Computed values

monoclinic Ag3As11 [Cm, monoclinic], ε_biax = -2% in the (001) plane / MACE-MPA-0 (machine-learned potential) (remark: without LO-TO splitting) / highest-frequency Γ mode without LO–TO splitting: 239 cm-1
beta-HgS [F-43m, cubic] / WC (remark: doubtful: the pseudopotential, basis or grid may have caused an error; without LO-TO splitting) / highest-frequency Γ mode without LO–TO splitting: 210 cm-1 [experimental value: HgS (F-43m): highest zone-centre phonon 177 cm⁻¹ (film, optical spectra)]